Computed values

an adatom of Os on free-standing monolayer 2H-MoTe2; r2SCAN+rVV10 (remark: the same atoms are lower as another defect; such values missed their lab check); (+1/0) thermodynamic transition level above the valence band edge: -0.05 eV; (+1/0) thermodynamic transition level below the conduction band edge: 1.22 eV; vacuum-referenced (+1/0) charge transition level: -5.12 eV; (0/-1) thermodynamic transition level above the valence band edge: 1.07 eV; (0/-1) thermodynamic transition level below the conduction band edge: 0.10 eV; vacuum-referenced (0/-1) charge transition level: -4.00 eV
gallium nitride (GaN), complex of scandium on the gallium site and the gallium vacancy (Sc$_{Ga}$–V$_{Ga}$), net spin 2 μB at charge -1 and 1 μB at charge -2; r²SCAN (remark: such barriers missed their lab check, and real ones can be far lower); ΔE$_{b}$ for electron capture, q = -1 (classical, from potential energy curves along the configuration coordinate): 0.51 eV; non-radiative electron-capture barrier by Marcus theory, starting from charge state -1: 0.28 eV; Marcus-theory energy barrier to hole capture, initial charge -2: 0.57 eV
gaseous TeBr(NH2), name: amidobromotellurium; ωB97X-D3(BJ); ZPE: 0.737 eV; lowest normal-mode frequency (harmonic): 155 cm-1; highest harmonic frequency: 3681 cm-1
slab model of the tetragonal ZrO$_{2}$ (001) surface (P42/nmc, free-standing, 6 cation layers), indexed on a 3.6 × 3.6 × 5.2 Å cell, with 2 × (O replaced by 2 F) on each face per 26 Å² cell; r2SCAN+rVV10 (remark: not checked against measurements; it may have no barrier to the lower form; only metastable); surface energy (mean of both faces, relative to the crystal and free HF and H2O at 0 K): -0.88 J/m^2; E$_{rel}$ w.r.t. bulk monoclinic P21/c, HF(g) and H$_{2}$O(g) at 0 K: -174.6 meV per cation; E(products) − E(reactants) per O replaced by 2 F when the clean slab reacts with HF and liberates H$_{2}$O: -2.036 eV; energy relative to the most stable structure found for this film: 107 meV per cation; magnitude of the vacuum potential step across the slab: 0.03 eV; ionisation potential shift relative to the clean slab (measured from the bulk valence band maximum, averaged over the two faces): 0.59 eV
silicon (Si), complex of a substitutional aluminum dopant and a substitutional platinum dopant (Al$_{Si}$–Pt$_{Si}$), charge 0, spin 1/2, about C1 symmetry, nucleus: Pt with 3 Si at 2.34 to 2.35 Å and 1 Al at 2.44 Å, part of the defect, 2.35 Å from the atom with the most spin; PBEsol on HSE06 geometries (remark: transition-metal guests' couplings missed their lab check; much of the isotropic part may be the PAW potential's error; the orbital term is left out, and may be large); isotropic hyperfine interaction a$_{iso}$ with platinum-195: -88.2 MHz
hydroxylated m-HfO$_{2}$($\bar{1}$11) slab with 2.3 singly coordinated and 2.3 bridge-bonded OH groups per nm² of surface, O atom (bonded to C) of intact adsorbed CO, coverage 0.76 per nm²; HSE06 ΔSCF on r2SCAN+rVV10 geometries (remark: not checked against measurements; less sure, as electrons probably drifted into a level that the hole pulls down); ΔE$_{B}$(O 1s) relative to C-bonded O in CO gas: -1.82 eV
gas-phase reaction InEt3 + H2O → InEt2(OH) + C2H6; CCSD(T)//PBE0-D3(BJ) (remark: not checked against measurements); enthalpy of reaction at 298 K: -77.6 kJ/mol
bare Ru(0001), reaction HfCpCl3 → C5H4Cl3Hf* + H* (by C-H scission; HfCpCl3 = trichloro(cyclopentadienyl)hafnium) at a full inhibitor layer of acetic acid (bound by AcOH → C2H3O2* + ½ H2; 7.6 per nm²), less one molecule per cell,, 1.57 nm² cell, gas at 10 Pa; transition-state theory on rev-vdW-DF2//r2SCAN+rVV10 (remark: not checked against measurements; assumes that the H is carried off; with estimated vibrations); log10 of net reaction events per site per second at 150 °C, disregarding competing reactions: -17.4; log10 of net reaction events per site per second at 250 °C, disregarding competing reactions: -14.4; log10 of net reaction events per site per second at 350 °C, disregarding competing reactions: -12.4
non-crystalline In-Ga oxide of metal composition In:Ga = 1:1, O atom (bonded to 3 In and 1 Ga at 1.86 to 2.59 Å), defect-free, quenched sample 2; LAK on r2SCAN geometries (remark: such values missed their lab check; a learned potential made the glass); ¹⁷O quadrupolar coupling constant C_Q: 2.99 MHz
reaction of the OH⁻ anion with SiF$_{3}$–OSi(OH)F$_{2}$ (model compound for SiO$_{2}$) that cleaves the Si–O linkage in water, 3 further explicit waters, etchant at 1 mol/L, associative path; ωB97M-V/SMD//B3LYP-D4 (remark: this method missed its lab check); Gibbs energy of the fourth transition state relative to the separated reactants (Si-O breaks and 3 H transfers, 25 °C): -41.6 kJ/mol; G(product complex) − G(separated reactants) at 25 °C: -92.8 kJ/mol
gaseous InF(OH)⁻, singlet, anion of: fluoro(hydroxo)indium; ωB97X-D3(BJ); ZPE: 0.370 eV
polar orthorhombic ZrO$_{2}$ (space group Pca2_1) with 3.12% of the cations replaced by Ga and 3.12% by Nb, stress-free, one quasi-random Zr30GaNbO64 cell, lowest unconstrained path found for polarization reversal in 32 formula units; r²SCAN (remark: not checked against measurements); polarization switching barrier: 19.8 meV per formula unit
N replacing O, plus added F, near the interface of an amorphous Al$_{2}$O$_{3}$ layer on amorphous InGaZnO$_{4}$, 2.5 Å into the amorphous InGaZnO4 from interface 1; HSE (remark: one site in one model; includes a wider rearrangement of the stack; an unsure charge correction; not checked against measurements); fluorine binding energy with respect to interstitial F 6.3 Å into amorphous InGaZnO$_{4}$ (positive = bound), Fermi level at the conduction-band minimum of amorphous InGaZnO$_{4}$: 0.59 eV
the gas-phase reaction Zr(OMe)4(NH3) → Zr(OMe)4 + NH3; a collision-limit estimate on PBE0-D3(BJ) (remark: not checked against measurements); common logarithm of an upper bound on the high-pressure-limit rate constant in s⁻¹ at 200 °C: 10.7; common logarithm of an upper bound on the high-pressure-limit rate constant in s⁻¹ at 300 °C: 11.6; common logarithm of an upper bound on the high-pressure-limit rate constant in s⁻¹ at 400 °C: 12.3
gaseous PtOF⁺, triplet, cation of: fluorooxoplatinum; PBE0-D3(BJ)//ωB97X-D3(BJ) (remark: the singlet is spin-contaminated, so the true gap is probably about twice this); triplet-to-singlet electronic energy change: 0.14 eV
Sn-doped InAs (F-43m, 6.25% of In sites substituted, 1.1×10²¹ cm⁻³), periodic array of neutral dopants, at the undoped r2SCAN+rVV10 lattice, no spin-orbit coupling; LAK on r2SCAN geometries (remark: the same calculation in HSE06 missed its lab check; the sampled k-points may miss some valleys); Fermi level position with respect to the valence band edge (E$_{F}$ − E$_{v}$): 1.715 eV; increase in the optical gap ΔE$_{g}$,opt: 1.233 eV
dissociative (e,2e) reaction of gas-phase SbF$_{5}$ leading to neutral SbF$_{4}$ and the F⁺ ion; B2GP-PLYP-D3(BJ)//ωB97X-D3(BJ) (remark: not checked against measurements); thermochemical threshold at 0 K: 21.59 eV
gaseous Nb2Cl10 in the saturated vapor over solid Nb2Cl10, molecular crystal, space group C2/m, 3 formula units per primitive cell; rev-vdW-DF2 (remark: this method missed its lab check on differences between like compounds; melting and decomposition are ignored; this functional's sublimation energies depend on the pseudopotentials); mol. frac. at temp. where VP is 1 Torr: 2.2e-05
pristine W(110), acetone adsorbed, 1.13 nm² cell; RPBE//r2SCAN+rVV10 (remark: not checked against measurements; the adsorbed molecule has a nearly broken bond); adsorption energy for molecular (undissociated) adsorption, negative if favorable: -0.70 eV
amorphous mixed oxide of indium, gallium and zinc in the atomic proportions 10:1:1, O atom (of a hydroxyl; neighbours In at 2.11 Å (which has 6 O), In at 2.13 Å (6 O); H at 0.973 Å; 0.97 Å from the defect) at interstitial H (charge +1; as a hydroxyl; nearest metals In at 2.6 Å, In at 2.6 Å, Ga at 2.7 Å, In at 3.1 Å and Zn at 3.2 Å); HSE06 on r2SCAN geometries (remark: such values missed their lab check; a learned potential made the glass); ¹⁷O quadrupolar coupling constant C_Q: -6.70 MHz; η$_{Q}$: 0.65
V_O defect in the interface region of a-HfO$_{2}$ on a-In$_{3}$GaZn$_{2}$O$_{8}$, 0.1 Å into the amorphous HfO2 from interface 2, at a site bonded to 2 Hf + 1 Zn; HSE (remark: one site in one model); net spin magnetic moment in charge state +2: 0.00 μ_B; minimum Zn-Hf distance across the vacancy (q = +2): 3.70 Å
amorphous mixed oxide of indium, gallium and zinc in the atomic proportions 1:3:6, 84 O atoms, defect-free, quenched sample 2; r2SCAN with semicore states (remark: such values missed their lab check; a learned potential made the glass); average absolute nuclear quadrupole coupling constant C_Q of ¹⁷O across all sites: 3.25 MHz; ¹⁷O QCC C_Q (mean magnitude over the 31 oxygen atoms coordinated to 3 metal centers): 4.54 MHz; ¹⁷O QCC C_Q (mean magnitude over the 52 oxygen atoms coordinated to 4 metal centers): 2.49 MHz
CH$_{2}$* dissociation to CH* + H* on I/Ir(111) with 5.8 I atoms/nm², 1.03 nm² cell; RPBE//rev-vdW-DF2 (remark: an adsorbed state may be short-lived; the saddle is mainly another motion than the bond's breaking); transition-state energy relative to the adsorbed reactant: 0.13 eV
interstitial O in a non-crystalline In-Ga-Zn mixed oxide (In:Ga:Zn = 4:2:3 by moles of metal), at a site where it rests at charge 0 as a peroxide ion, with O bonded to In at 2.12 Å, In at 2.20 Å, In at 2.55 Å, and O bonded to Zn at 1.94 Å, In at 2.18 Å, Ga at 2.23 Å, Fermi level at the conduction band minimum, against ½O2; HSE (remark: a learned potential made the glass; not checked against measurements, and a related check on crystals missed; one site in one model); formation energy at charge 0: 0.88 eV
the aqueous cleavage of the Si-O bond of Si(OSiH3)3-OH (a cluster model of SiO2) by H2F3⁻, 3 further explicit waters, etchant at 1 mol/L, associative path; PBE0-D3(BJ)/SMD//B3LYP-D4 (remark: this method missed its lab check; the change with temperature is unreliable); log10 of the pseudo-first-order Eyring rate constant per bond in s⁻¹ at 80 °C and 1 mol/L etchant: 2.1
CsCl-type NiAl(110)–F–CsCl-type NiAl(110) junction with 12.1 F atoms per nm², listed from the bottom up, close-packed rows parallel; r2SCAN + Landauer transport (remark: this method missed its lab check on sharp joins of pure metals; an idealized interface; a lower structure may exist); RA product: 3.06 fΩ m²; mean electron reflection probability: 75.8 %; Landauer conductance divided by cross-sectional area: 0.2481 ×10¹⁵ S/m²
bixbyite indium oxide, complex of nitrogen on the oxygen site and zirconium on the indium site (N$_{O}$–Zr$_{In}$), charge 0, on the In site with 6 O at 2.13 to 2.23 Å, atom: In with 1 N at 2.13 Å and 5 O at 2.16 to 2.26 Å, 2.1 Å from the defect; r2SCAN ΔSCF (remark: such values missed their lab check, which had only other elements); In 3d core-level shift relative to the same site in the perfect crystal: -0.29 eV; In 3d BE shift referenced to the mean over In sites in the pristine host: -0.28 eV; initial-state In 3d binding-energy shift with respect to the corresponding site in the pristine crystal: -0.18 eV; final-state relaxation contribution to the In 3d BE shift from the perfect-lattice value at the same site: -0.11 eV
dissociation of adsorbed SiCl$_{2}$ into adsorbed SiCl and an adsorbed Cl atom on Si-terminated MnP-type RhSi(011) (axes b < a < c); harmonic transition-state theory on rev-vdW-DF2 (remark: this method missed its lab check on barriers); log10 of the forward rate constant in s⁻¹ at 200 °C: 9.8; log10 of the forward rate constant in s⁻¹ at 300 °C: 10.4; log10 of the forward rate constant in s⁻¹ at 400 °C: 10.7; 300 °C reverse rate constant per site at unit coverages, log10(k/s⁻¹): 9.6; log10 of the reactive uptake coefficient per gas-surface collision at T = 300 °C: 0.0
amorphous form of InGaZnO$_{4}$, In atom (bonded to 5 O; 3.41 Å from the defect) at interstitial H (charge -1; as a hydroxyl; nearest metals Ga at 2.5 Å, In at 2.6 Å, Zn at 2.8 Å, Zn at 2.9 Å and In at 3.1 Å); HSE06 on r2SCAN geometries (remark: such values missed their lab check, which had only other elements; a learned potential made the glass; it may ionize in a larger cell; metals trap two of the electrons, and in HSE06 such forms are almost never as stable as charge +1; the sign means little, as η is near 1); ¹¹⁵In NQCC (C_Q): -175 MHz
non-crystalline In-Zn oxide of metal composition In:Zn = 1:2, 13 O atoms (those within 4 Å of the defect) at an O vacancy holding one H (charge +1; as H on metal; the missing O was bonded to 2 In and 2 Zn; nearest metals Zn at 2.0 Å, Zn at 2.1 Å, In at 2.1 Å, In at 2.4 Å and Zn at 3.4 Å); r²SCAN (remark: not checked against measurements; a learned potential made the glass; without the cell's charged background, about 0.2 eV higher per unit of positive charge); site-averaged initial-state O 1s CLBE shift relative to the same sites without the defect: 0.21 eV
YNiGe in Pnma, axes b < a < c; r²SCAN; unit-cell edge length a: 6.933 Å; unit-cell edge length b: 4.209 Å; c-axis length: 7.250 Å; vs experimental value: a = 6.9, b = 4.203, c = 7.287 Å (Guinier powder X-ray diffraction, on the paper's own axes)
the gas-phase ion-pair formation e⁻ + BCl(NH3) → B(NH3)⁺ + Cl⁻ + e⁻; ωB97M-V//ωB97X-D3(BJ) (remark: not checked against measurements); thermochemical threshold at 0 K: 7.19 eV